Simulation summary

Formula; Space group; Case; experiment; Theory; Remark; Result
(100)-oriented YNi2Si2 surface; No. 139; 3.9 Å thick film; -; GGA-PBEsol; -; average DOS within approximately ±0.2 eV of the Fermi level 0.710 states/eV per atom
(10-10)-oriented AuCuIn2 surface; No. 164; 7.3 Å thick film; -; AM05; doubtful; average DOS within approximately ±0.2 eV of the Fermi level 0.516 states/eV per atom
(100)-oriented IrCoGeSi surface; No. 4; 4.6 Å thick film; -; r²SCAN; -; average DOS within approximately ±0.2 eV of the Fermi level 0.490 states/eV per atom
Ta5NbC3N3; Amm2; (010) surface, 9.1 Å film; -; GGA-PBEsol; -; average DOS within approximately ±0.2 eV of the Fermi level 0.439 states/eV per atom
Ti4NbRu5; P4/m; -; -; GGA-PBEsol; doubtful; average DOS within approximately ±0.2 eV of the Fermi level 0.346 states/eV per atom
TiWNi2; P4/mmm; (110) surface, 5.6 Å film; -; GGA-PBEsol; -; "average DOS within approximately ±0.2 eV of the Fermi level 1.171 states/eV per atom; spin polarisation near the Fermi level 0.88 %; highest spin moment of any atom 0.423 Bohr magnetons"
Cu; Fm-3m; (110) surface, 6.3 Å film; -; GGA-PBEsol; doubtful; average DOS within approximately ±0.2 eV of the Fermi level 0.283 states/eV per atom
FeNi2; No. 10; -; -; optB88-vdW; -; "average DOS within approximately ±0.2 eV of the Fermi level 0.892 states/eV per atom; spin polarisation near the Fermi level -63.82 %; highest spin moment of any atom 2.634 Bohr magnetons"
ScCuSi; -; (10-10) film, about 11 Å thick (on the ordered crystal's own axes), with Cd for the outermost Sc; -; GGA-PBE; -; average DOS within approximately ±0.2 eV of the Fermi level 0.499 states/eV per atom
AlCu; No. 123; -; -; GGA-PBE; -; "average DOS within approximately ±0.2 eV of the Fermi level 0.320 states/eV per atom; mean Fermi speed 9.929 10⁵ m/s"
Heusler VMn2Al; -; -; ordered moment 1.5 μB (for Mn, give or take 0.3, by neutron diffraction); GGA-PBEsol; doubtful; "average DOS within approximately ±0.2 eV of the Fermi level 0.717 states/eV per atom; mean Fermi speed 2.222 10⁵ m/s; spin polarisation near the Fermi level -91.41 %; highest spin moment of any atom 1.309 Bohr magnetons"
(11-20)-oriented Cu2SeBr surface; No. 160; 5.8 Å thick film; -; GGA-PBEsol; -; average DOS within approximately ±0.2 eV of the Fermi level 1.010 states/eV per atom
(010)-oriented TaW surface; No. 65; 9.3 Å thick film; -; vdW-DF-cx; -; average DOS within approximately ±0.2 eV of the Fermi level 0.781 states/eV per atom
Co2PBr; P-6m2; (11-20) surface, 4.9 Å film; -; GGA-PBE; -; average DOS within approximately ±0.2 eV of the Fermi level 1.076 states/eV per atom
khatyrkite (Al2Cu); -; (101) surface plane, 5.7 Å thick film; -; GGA-PBE; -; average DOS within approximately ±0.2 eV of the Fermi level 0.330 states/eV per atom
VO2; -; (100) film, about 9 Å thick, with Se for the outermost O; -; GGA-PBEsol; -; "average DOS within approximately ±0.2 eV of the Fermi level 0.414 states/eV per atom; spin polarisation near the Fermi level 86.62 %; highest spin moment of any atom 1.075 Bohr magnetons"
L12 Fe3Pt; No. 221; -; ordered moment 2.7 μB (for Fe); PW91; -; "average DOS within approximately ±0.2 eV of the Fermi level 1.032 states/eV per atom; spin polarisation near the Fermi level -59.54 %; highest spin moment of any atom 2.687 Bohr magnetons"
ordered Hf0.5Zr0.5Se2; No. 166; -; -; GGA-PBE; -; average DOS within approximately ±0.2 eV of the Fermi level 0.334 states/eV per atom
PtAl; -; (001) surface slab, t ≈ 10 Å, outermost Al atoms replaced with Ga; -; WC; -; average DOS within approximately ±0.2 eV of the Fermi level 0.279 states/eV per atom
(0001)-oriented hexagonal vanadium disilicide surface; -; 10.5 Å thick film; -; GGA-PBEsol; -; "average DOS within approximately ±0.2 eV of the Fermi level 0.655 states/eV per atom; spin polarisation near the Fermi level -6.78 %; highest spin moment of any atom 0.962 Bohr magnetons"
(010)-oriented CaHfPt2 surface; No. 38; 8.5 Å thick film; -; GGA-PBEsol; -; average DOS within approximately ±0.2 eV of the Fermi level 0.618 states/eV per atom
PdNiAlBi; Pmn21; (100) surface, 6.3 Å film; -; GGA-PBE; -; average DOS within approximately ±0.2 eV of the Fermi level 0.605 states/eV per atom
MnCuCdAl; P4mm; (110) surface, 8.0 Å film; -; WC; -; "average DOS within approximately ±0.2 eV of the Fermi level 0.561 states/eV per atom; spin polarisation near the Fermi level -21.53 %; highest spin moment of any atom 3.285 Bohr magnetons"
ZrSiC2; No. 26; -; -; GGA-PBE; doubtful; average DOS within approximately ±0.2 eV of the Fermi level 0.032 states/eV per atom
hcp Re; P63/mmc; (11-20) surface, 8.3 Å film; -; GGA-PBEsol; -; average DOS within approximately ±0.2 eV of the Fermi level 0.775 states/eV per atom
Bi3Se4; No. 166; two-dimensional structure, 1 ML; -; LDA; -; average DOS within approximately ±0.2 eV of the Fermi level 0.330 states/eV per atom
(11-20)-oriented PdCoO2 delafossite surface; -; 5.7 Å thick film; -; GGA-PBEsol; -; average DOS within approximately ±0.2 eV of the Fermi level 0.774 states/eV per atom
(110)-oriented Ta2W surface; No. 123; 4.6 Å thick film; -; GGA-PBE; -; average DOS within approximately ±0.2 eV of the Fermi level 1.151 states/eV per atom
(001)-oriented NiCu4 surface; No. 12; 16.3 Å thick film; -; GGA-PBE; -; average DOS within approximately ±0.2 eV of the Fermi level 0.473 states/eV per atom
(001)-oriented bcc iron surface; -; 9.9 Å thick film; -; GGA-PBE; doubtful; "average DOS within approximately ±0.2 eV of the Fermi level 1.127 states/eV per atom; spin polarisation near the Fermi level -14.85 %"
BaFe2P2; I4/mmm; -; -; GGA-PBEsol; -; average DOS within approximately ±0.2 eV of the Fermi level 0.512 states/eV per atom
Ta2WN3; No. 189; -; -; GGA-PBE; -; average DOS within approximately ±0.2 eV of the Fermi level 0.488 states/eV per atom